When the (11-20) surface of wurtzite HgS (P63mc) is calculated with DFT (r2SCAN) (remark: on (11−20), next to Hg and S), the barrier to splitting gaseous H2 in r2SCAN is 1.2 eV, the transition-state energy for splitting H2 in r2SCAN is 1.20 eV and the energy of H2's fragments side by side in r2SCAN is 0.46 eV.

As measured, MoP (P-6m2) has a band gap of 0 eV (a metal, no gap). We ran DFT (r2SCAN) on hexagonal MoP and found that its calculated band gap is 0.00 eV.

We ran DFT (r2SCAN) on a Zr2IrPtAuHg(010) slab (Amm2) and found that its work function is 4.36 eV.

We ran DFT (r2SCAN) on Nb2AuB (Cmcm) and found that its calculated band gap is 0.00 eV.